Calculations on Cd5Te4Se (space group R3m) with r²SCAN+rVV10 yield a volume of 33.3 Å³/atom.

Calculations on TiAsTe (space group Immm) with r²SCAN+rVV10 yield a volume of 20.0 Å³/atom. Experimentally, TiAsTe (Immm) has a volume of 20.00 Å³/atom (153 K, diffraction).